Na₂Al₂SeS₃ (C2, monoclinic) was studied in PBEsol, where its volume equals 23.0 Å^3/atom.

Within r2SCAN+D3(BJ), Hf3TaSe8 (R-3m) is found to have a volume of 24.7 Å^3/atom.

Within PBEsol, CdBiAsO₅ (P1̄, triclinic) (+3% (001) biaxial strain) is found to have a volume of 15.1 Å^3/atom.

Pb₂Sn₂STe₃ (P4/mmm, tetragonal) was studied in WC, where its volume equals 31.1 Å^3/atom.

Experimentally, NaUO4 (R-3m) has a volume of 13.28 Å³/atom (diffraction). NaUO4 (R-3m) was studied in MS-PBEl, where its volume equals 13.8 Å^3/atom.

Within PET-OMat-S (machine-learned potential), AgCu₇ (P6̄m2, hexagonal) (under an applied pressure of 9 GPa) is found to have a volume of 12.9 Å^3/atom.

Rb₂MgIBr₃ (Immm, orthorhombic) (under an applied pressure of 6 GPa) was studied in PET-MAD-S 1.6+D3(BJ) (machine-learned potential), where its volume equals 30.2 Å^3/atom.

Within PBEsol, Sc₃SiSe₂ (C2/m, monoclinic) (Immm-type ordering) is found to have a volume of 19.8 Å^3/atom.

Within PBEsol, CsKZnPb (Ama2, orthorhombic) is found to have a volume of 39.6 Å^3/atom.

Within r2SCAN, Nb₂Mo₂AgCu₃ (P4mm, tetragonal) is found to have a volume of 15.2 Å^3/atom.

TiGeSe (P4/nmm, tetragonal) was studied in r2SCAN, where its volume equals 17.1 Å^3/atom.

Nb₂RuPt₃Si₄ (P4̄m2, tetragonal) (under an applied pressure of 15 GPa) was studied in r2SCAN, where its volume equals 14.5 Å^3/atom.

Within MEAM (force field), PdCu₈ (I4/mmm, tetragonal) (+2.4% uniaxial strain parallel to [001]) is found to have a volume of 11.9 Å^3/atom.

Y₃Sc₃B₂N₈ (R3m, rhombohedral) was studied in r2SCAN, where its volume equals 11.1 Å^3/atom.

Hf2Co6B (Fm-3m) was studied in WC, where its volume equals 11.6 Å^3/atom.

stannite-type Cu₂CdSiTe₄ was studied in r2SCAN, where its volume equals 28.0 Å^3/atom.

Experiment gives Pb2P2O7 (P-1) a volume of 13.86 Å³/atom (diffraction). Within r2SCAN, Pb₂P₂O₇ (C2/m, monoclinic) is found to have a volume of 15.0 Å^3/atom.

ZrGe₂Si₃N₈ (Pm, monoclinic) was studied in PBEsol, where its volume equals 12.1 Å^3/atom.

Within r2SCAN, ZrCd₂ (I4₁/amd, tetragonal) is found to have a volume of 21.3 Å^3/atom.

CoNb₆ (I4/mmm, tetragonal) (+1.5% uniaxial strain parallel to [001]) was studied in PBEsol, where its volume equals 16.5 Å^3/atom.

Within HSE12s, LaAg3O4 (Pm-3n) is found to have a volume of 14.2 Å^3/atom.

Within r2SCAN, Zn4AlGaO7 (P63/mmc) (+3% biaxial strain in the (0001) plane) is found to have a volume of 11.4 Å^3/atom.

HfTa2C (Cmmm) (+3% uniaxial strain along [100]) was studied in PBEsol, where its volume equals 16.0 Å^3/atom.

Within PBEsol, CoNi₇ (Fm3̄m, cubic) (-0.5% (001) biaxial strain) is found to have a volume of 10.3 Å^3/atom.